geikielite (MgTiO3) (R-3) by PBE0 => calculated E$_{gap}$ 6.15 eV; vs experiment: band gap 3.7 eV (298 K)
CsB$_3$O$_5$ (P2$_1$2$_1$2$_1$, #19), based on the r2SCAN crystal structure by HSE06 with spin-orbit coupling => calculated E$_{gap}$ 7.21 eV; vs experiment: optical gap 7.42 eV (absorption edge)
Tl3TaS4 (I-43m) by RPBE => calculated E$_{gap}$ 2.58 eV; vs experiment: band gap 2.7 eV (optical absorption edge)
pyrite-type MnTe$_2$ (Pa$\bar{3}$, #205) by r2SCANh => calculated E$_{gap}$ 0.73 eV
1T-TiS$_2$ by PBE+D3 => calculated E$_{gap}$ 0.00 eV; vs experiment: band gap 0.3 eV (CdI2 type, single crystal)
scheelite-type BaMoO$_4$ (I4$_1$/a, #88) by HSEsol => calculated E$_{gap}$ 5.73 eV; vs experiment: optical gap 4.47 eV (scheelite, powder, ball-milled 30 min at 850 rpm, crystallite size 27 nm, UV-Vis absorption)
natrotantite (Na$_2$Ta$_4$O$_{11}$) by r2SCAN0 => calculated E$_{gap}$ 6.19 eV; vs experiment: band gap 4.3 eV (powder)
Li$_2$WO$_3$(TeO$_3$) (P2$_1$/c, #14), based on the r2SCAN crystal structure by QSGW with the vertex => calculated E$_{gap}$ 6.43 eV
SrMg$_3$SiN$_4$ (I4$_1$/a, #88) by optB88-vdW => calculated E$_{gap}$ 2.64 eV; vs experiment: band gap 3.9 eV (approximate)
Mg4Nb2O9 (P-3c1) by PBE0 => calculated E$_{gap}$ 6.14 eV
AuTeI (P2$_1$/c, #14), geometry optimized at the r²SCAN+rVV10 level by evGW0 => calculated E$_{gap}$ 1.62 eV; vs experiment: optical gap 0.9 eV (approximate value, spectral reflectance)
VMoO5 (P4/n), on the r2SCAN+U+rVV10 structure by r2SCAN0 => calculated E$_{gap}$ 4.44 eV; vs experiment: optical gap 0.9 eV (direct allowed plot, lower of two edges, photoacoustic spectroscopy)
B1 CaO, based on the r2SCAN crystal structure by QSGW => calculated E$_{gap}$ 8.07 eV; vs experiment: band gap 6.9 eV (rocksalt)
B1 KI by HSE06+D3 => calculated E$_{gap}$ 5.15 eV; vs experiment: band gap 6.2 eV (rocksalt)
ceria (CeO$_2$), based on the r2SCAN crystal structure by mTASK => calculated E$_{gap}$ 2.54 eV; vs experiment: band gap 3.19 eV
InI (Cmcm), on the r2SCAN+rVV10 structure by HSE06, changed by as much as spin-orbit coupling changes the semilocal one => calculated E$_{gap}$ 1.37 eV